{"compound": "ordered GaP0.5Sb0.5", "space_group": "P-4m2, #115", "system": "at the lattice parameters of Ga2AsSb", "method": "PBEsol", "arithmetic mean of the Voigt and Reuss shear moduli [GPa]": 36.10, "modulus of elasticity (Hill average) [GPa]": 86.46, "single-crystal elastic constant C11 [GPa]": 99.57, "single-crystal elastic constant C12 [GPa]": 12.67, "single-crystal elastic constant C13 [GPa]": 29.94, "single-crystal elastic constant C33 [GPa]": 84.80}
{"compound": "Sb2FeAlO6", "space_group": "C2/m, #12", "method": "PBEsol", "remark": "doubtful", "maximum local spin moment [μ_B]": 2.202}
{"compound": "hexagonal zinc telluride", "space_group": "P63mc, #186", "method": "PBE", "computed E_g (direct) [eV]": 1.137, "expt.": "ZnTe (P63mc): band gap = 2.3 eV (nanostructure, micro-photoluminescence of single nanowires at room temperature)"}
{"compound": "Ba4HfZrTi2O12", "space_group": "Amm2", "system": "+2% biaxial strain in the (100) plane", "method": "PET-OMat-S (machine-learned potential)", "E_strain [meV per atom]": 8.379, "average in-plane stress (tensile positive) [GPa]": 4.398}
{"compound": "ordered AgCl0.5Br0.5", "space_group": "Amm2, #38", "method": "PBE", "remark": "doubtful: it includes the strain energy of another functional's geometry", "ΔH_f [eV/atom]": -0.36}
{"compound": "spinel cadmium indium selenide", "method": "PBE", "lattice constant a [angstrom]": 11.57, "density [g/cm^3]": 5.635, "mean NN distance [angstrom]": 2.723, "distance from indium to the closest atom in its first coordination shell [angstrom]": 2.788, "longest In bond length in the first coordination shell [angstrom]": 2.788, "expt.": "CdIn2Se4 (tetragonal pseudocubic, P-42m): density = 5.54 g/cm³"}
{"compound": "tantalum(IV) telluride", "space_group": "R-3m, #166", "method": "PBE+D3(BJ)", "density [g/cm^3]": 9.335, "mean NN distance [angstrom]": 2.789, "lattice constant a [angstrom]": 3.616, "c [angstrom]": 20.56, "avg. NN distance at the Te site (3 neighbors) [angstrom]": 2.789, "expt.": "density = 9.4 g/cm³ (rhombohedral)"}
{"compound": "CoMgCr4O8", "space_group": "F-43m, #216", "method": "WC", "remark": "not the ground state", "maximum local spin moment [μ_B]": 2.310}
{"compound": "zinc metasilicate", "space_group": "Pnma, #62", "method": "rigid-ion Morse (force field)", "bulk elastic modulus [GPa]": 243, "expt.": "ZnSiO3 (ilmenite): bulk modulus = 216 GPa (K' assumed 4, static compression XRD)"}
{"compound": "Cd3HgS3Se", "space_group": "P3m1", "method": "r2SCAN", "computed band gap [eV]": 0.80}
{"compound": "Eu2ZrTiO6", "space_group": "P4/mmm, #123", "method": "LAK", "maximum local spin moment [μ_B]": 6.431}
{"compound": "Pr7Ni5In6Ge3", "space_group": "P-6", "method": "PBE", "volume [Å3/atom]": 22.8}
{"compound": "In4Sb2AsP", "space_group": "P-42m, #111", "method": "PET-MAD-S 1.6 (machine-learned potential)", "volume [Å3/atom]": 30.8}
{"compound": "ordered Mg0.5Zn0.5O", "space_group": "P-4m2, #115", "system": "P = 8 GPa", "method": "AM05", "volume [Å3/atom]": 11.2}
{"compound": "SrAl2SnO6", "space_group": "R32", "system": "at 12 GPa", "method": "PBE0", "computed band gap [eV]": 3.07}
{"compound": "MnFe2", "space_group": "P-3m1, #164", "system": "under biaxial strain of -0.75% in the (10-10) plane", "method": "PBEsol", "net spin moment [μB/atom]": 1.72}
{"compound": "caesium hexafluoroarsenate", "space_group": "R-3, #148", "method": "PBEsol", "static dielectric constant ε_0": 5.1}
{"compound": "SnGeSi6", "space_group": "P-42m", "system": "at 2 GPa", "method": "r2SCAN", "lowest ω_opt(Γ) (< 0 if imaginary) [cm^-1]": 84.78}
{"compound": "Y6Fe16Al7", "space_group": "Fm-3m, #225", "method": "PBE", "lattice constant a [angstrom]": 12.24}
{"compound": "Co3HgC", "space_group": "Pm-3m, #221", "method": "PBE", "single-crystal elastic constant C44 [GPa]": 83.99, "maximum local spin moment [μ_B]": 0.413}
{"compound": "LuRuB", "space_group": "P-62m, #189", "method": "PBEsol", "volume [Å3/atom]": 13.7}
{"compound": "VSiC2", "space_group": "P3m1, #156", "system": "at the lattice parameters of NbSiC2", "method": "PBEsol", "density of states N(E) averaged over approximately E_F ± 0.4 eV [states/eV per atom]": 0.431}
{"compound": "LaAgO2", "space_group": "P-6m2", "system": "-1.5% biaxial strain in the (0001) plane", "method": "PET-OMat-S (machine-learned potential)", "E_strain [meV per atom]": 3.356, "average in-plane stress (tensile positive) [GPa]": -1.982}
{"compound": "ScCu2InO4", "space_group": "P-3m1, #164", "system": "+2% biaxial (0001) strain at constant perpendicular cell length", "method": "HSE06", "computed band gap [eV]": 2.00}
{"compound": "BaMoSe4", "space_group": "I41/a, #88", "method": "WC", "remark": "without LO-TO splitting", "highest phonon wavenumber at q = 0 (without LO–TO splitting) [cm^-1]": 358}
{"compound": "ordered Sc0.8In0.2N", "space_group": "R-3m, #166", "system": "+1.5% uniaxial deformation along [11-20]", "method": "r2SCAN", "computed E_g (direct) [eV]": 1.797}
{"compound": "Lu3NiO6", "space_group": "Cmc21, #36", "method": "PBE+U", "net spin moment [μB/atom]": 0.30}
{"compound": "CoTiAl2", "space_group": "R3m, #160", "system": "at the lattice parameters of CoCuAl2", "method": "PBEsol", "⟨ρλ⟩ (orientational average) [10⁻¹⁶ Ω m²]": 8.242, "in-plane ρ_0 × λ (⊥ c) [10⁻¹⁶ Ω m²]": 8.210, "product of resistivity and electron mean free path along the c direction [10⁻¹⁶ Ω m²]": 8.307, "spin polarization around the Fermi energy [%]": -3.60}
{"compound": "Mo4SSe3Te4", "space_group": "P3m1", "method": "optB88-vdW", "remark": "doubtful: it includes the strain energy of another functional's geometry", "ΔH_f [eV/atom]": -0.44}
{"compound": "CdZn2PAs", "space_group": "P4mm, #99", "system": "at the lattice parameters of PbZn2PAs", "method": "PBE", "mean NN distance [angstrom]": 2.600, "avg. NN distance at the Cd site (9 neighbors) [angstrom]": 3.259}
{"compound": "orthorhombic LaBCO", "method": "PET-OMat-S (machine-learned potential)", "volume [Å3/atom]": 14.2}
{"compound": "TaMoN", "space_group": "P4/nmm", "method": "LDA", "remark": "doubtful: it includes the strain energy of another functional's geometry", "ΔH_f [eV/atom]": -1.05}